r²SCAN predicts that AlB2-type uranium diboride has a volume of 11.2 Å³/atom. In the lab, UB2 (P6/mmm) shows a volume of 11.28 Å³/atom (diffraction).

OFR2 predicts that MnPd (Pm-3m, no. 221) has a volume of 14.1 Å³/atom. As measured, it has a volume of 15.63 Å³/atom (diffraction).